Ta2Nb2SiP7 in P1 / DFT-PBEsol / ΔEf -0.70 eV/atom
ordered Ga0.2Al0.8Sb in I-4m2 / DFT-HSE06 / single-crystal elastic constant C33 87.02 GPa / single-crystal elastic constant C44 41.87 GPa / polycrystalline Poisson's ratio ν (Hill average) 0.250 / hardness (Vickers, empirical estimate) 5.048 GPa / polycrystalline longitudinal sound velocity 4.740 km/s / shear sound speed (polycrystalline) 2.738 km/s
CaBi2SiO6 in R3 / SevenNet-l3i5 (machine-learned potential) / Hill shear modulus 27.26 GPa / Hill Young's modulus EH 74.60 GPa / single-crystal elastic constant C11 167.7 GPa / single-crystal elastic constant C12 114.3 GPa / single-crystal elastic constant C13 49.94 GPa / single-crystal elastic constant C33 121.5 GPa
MgCdHg2Te4 in P3m1 / MACE-MPA-0 (machine-learned potential) (remark: without LO-TO splitting) / highest-frequency Γ mode without LO–TO splitting 241 cm-1
Ti6MgS2 in P-62m / PET-OMat-S (machine-learned potential) / Hill shear modulus 48.51 GPa / Hill Young's modulus EH 127.8 GPa / single-crystal elastic constant C11 174.6 GPa / single-crystal elastic constant C12 89.69 GPa / single-crystal elastic constant C13 88.29 GPa / single-crystal elastic constant C33 168.1 GPa
Zr2Si2CGe3 in Cmm2 / SOGGA / ΔEf 0.07 eV/atom
Ba6Bi3N2 in I4/mmm / DFT-r2SCAN / volume per atom 37.7 A^3/atom
Sr2Cu2Al in R-3m, -1.2% (0001) biaxial strain / PET-OMat-S (machine-learned potential) / E_strained − E_unstrained 3.426 meV/atom / average of the two in-plane principal stresses (tension taken as positive) -1.532 GPa
Sn2PtS3Se3 in P3m1, -0.5% uniaxial strain along [1-100] / HSE06+D3 / average strain perpendicular to the loading direction 0.167 %
C6F6 in P21/c / rVV10 / volume per atom 11.8 A^3/atom; vs expt.: C6F6 (I41/a): volume = 12.62 Å³/atom (125 K, diffraction)
TiIrCo4 in F-43m / vdW-DF (remark: doubtful: it includes the strain energy of another functional's geometry) / ΔEf -0.16 eV/atom
Ag2Sn3GeTe6 in C2/m / PET-OMAD-S (machine-learned potential) / min. optical phonon freq. at Γ (imag. as negative) 31.45 cm-1